We ran r2SCAN on the (110) surface of B19 WIr (space group Pmma) (5.9 Å film) and found that its density of states N(E) averaged over approximately EF ± 0.2 eV is 0.832 states/eV per atom. When a (100)-oriented MnNi5 surface (space group Cmmm, orthorhombic) (5.2 Å film) is calculated with r2SCAN, the density of states N(E) averaged over approximately EF ± 0.2 eV is 0.951 states/eV per atom, the spin polarization P close to the Fermi level is -72.01 % and the highest spin moment of any atom is 4.089 μB. We ran rev-vdW-DF2 on a (010)-oriented GeIrY surface (space group Pnma, orthorhombic) (6.4 Å film) and found that its density of states N(E) averaged over approximately EF ± 0.2 eV is 0.624 states/eV per atom. When the (111) surface of Ti6CSb2 (space group Fm-3m) (19.1 Å film) is calculated with r2SCAN+D3(BJ)+SOC, the density of states N(E) averaged over approximately EF ± 0.2 eV is 0.957 states/eV per atom. When the (100) surface of TiWSi (space group Pnma) (10.0 Å film) is calculated with HSE06, the density of states N(E) averaged over approximately EF ± 0.2 eV is 0.481 states/eV per atom. When the (10-10) surface of ScCu3Ga2 (space group P63/mmc) (10.7 Å film) is calculated with PBEsol, the density of states N(E) averaged over approximately EF ± 0.2 eV is 0.482 states/eV per atom. When a (11-20)-oriented ordered InP0.8As0.2 surface (space group R-3m, rhombohedral) (5.8 Å film) is calculated with r2SCAN+SOC, the density of states N(E) averaged over approximately EF ± 0.2 eV is 0.603 states/eV per atom. We ran HSE12 on a (100)-oriented Fe10Si surface (space group C2/m, monoclinic) (14.9 Å film) and found that its density of states N(E) averaged over approximately EF ± 0.2 eV is 0.257 states/eV per atom, its spin polarization P close to the Fermi level is -8.64 % and its highest spin moment of any atom is 3.313 μB. When FeNi3 (space group P4/mmm, tetragonal) is calculated with HSE06, the density of states N(E) averaged over approximately EF ± 0.2 eV is 0.458 states/eV per atom, the spin polarization P close to the Fermi level is -56.51 % and the highest spin moment of any atom is 3.156 μB. In experiments on FeNi3 (Pm-3m), the ordered moment is 2.97 μB (for Fe, neutron diffraction). We ran vdW-DF3-opt2 on IrMgNiSc (space group F-43m, cubic) and found that its density of states N(E) averaged over approximately EF ± 0.2 eV is 0.380 states/eV per atom and its Fermi-surface average of vF is 4.209 10⁵ m/s. We ran PBEsol on a (11-20) thin film of AuGeLa (about 9 Å thick (on the ordered crystal's own axes)) and found that its density of states N(E) averaged over approximately EF ± 0.2 eV is 0.676 states/eV per atom. We ran r2SCAN on a (100)-oriented Mo2Nb3W surface (space group Cmmm, orthorhombic) (4.5 Å film) and found that its density of states N(E) averaged over approximately EF ± 0.2 eV is 1.194 states/eV per atom. When Co2Ge3 (space group C2/c, monoclinic) is calculated with PBEsol, the density of states N(E) averaged over approximately EF ± 0.2 eV is 0.452 states/eV per atom, the G_Hill is 63.97 GPa, the isotropic Young's modulus in the Voigt–Reuss–Hill (VRH) scheme is 165.5 GPa, the Poisson's ratio νH in the Hill approximation is 0.294, the longitudinal sound velocity vl (polycrystalline) is 5.317 km/s and the transverse wave speed cT in a polycrystalline solid is 2.873 km/s. When a (110)-oriented Ag5Ga4 surface (space group I4/mmm, tetragonal) (7.0 Å film) is calculated with r2SCAN, the density of states N(E) averaged over approximately EF ± 0.2 eV is 0.307 states/eV per atom. When a (101) thin film of NbPd (about 9 Å thick ({111} on the underlying cubic axes), with Ta for the outermost Nb) is calculated with PBEsol, the density of states N(E) averaged over approximately EF ± 0.2 eV is 0.938 states/eV per atom. We ran HSE06 on a (010)-oriented Au3In2Sn surface (space group P2_1/m, monoclinic) (5.8 Å film) and found that its density of states N(E) averaged over approximately EF ± 0.2 eV is 0.307 states/eV per atom. We ran PBEsol on theta-TaN (space group P-6m2) and found that its density of states N(E) averaged over approximately EF ± 0.2 eV is 0.034 states/eV per atom. When a (010)-oriented Cr5MnRh6 surface (space group Cmmm, orthorhombic) (11.3 Å film) is calculated with PBEsol (remark: not the ground state; doubtful), the density of states N(E) averaged over approximately EF ± 0.2 eV is 1.278 states/eV per atom, the spin polarization P close to the Fermi level is 14.04 % and the highest spin moment of any atom is 2.943 μB. When a (100) film of Rh4NiZn (about 13 Å thick (on the ordered crystal's own axes), with Fe for the outermost Ni) is calculated with HSE12s, the density of states N(E) averaged over approximately EF ± 0.2 eV is 0.433 states/eV per atom, the spin polarization P close to the Fermi level is -41.74 % and the highest spin moment of any atom is 3.724 μB. When a (11-20)-oriented InMg2N surface (space group R-3m, rhombohedral) (9.6 Å film) is calculated with TM, the density of states N(E) averaged over approximately EF ± 0.2 eV is 0.291 states/eV per atom. We ran HSE06 on a (11-20)-oriented Co2Si3V surface (space group R3m, rhombohedral) (5.6 Å film) and found that its density of states N(E) averaged over approximately EF ± 0.2 eV is 0.434 states/eV per atom. When a (010)-oriented AuCa2Pt surface (space group Amm2, orthorhombic) (3.9 Å film) is calculated with r2SCAN+D3(BJ)-ATM (remark: doubtful), the density of states N(E) averaged over approximately EF ± 0.2 eV is 0.568 states/eV per atom. When a (10-10)-oriented GaMgSc surface (space group P6_3/mmc, hexagonal) (12.3 Å film) is calculated with PBEsol (remark: doubtful), the density of states N(E) averaged over approximately EF ± 0.2 eV is 0.826 states/eV per atom. When a (010)-oriented BiSc6Se3 surface (space group P2_1/m, monoclinic) (3.8 Å film) is calculated with PBEsol, the density of states N(E) averaged over approximately EF ± 0.2 eV is 1.491 states/eV per atom.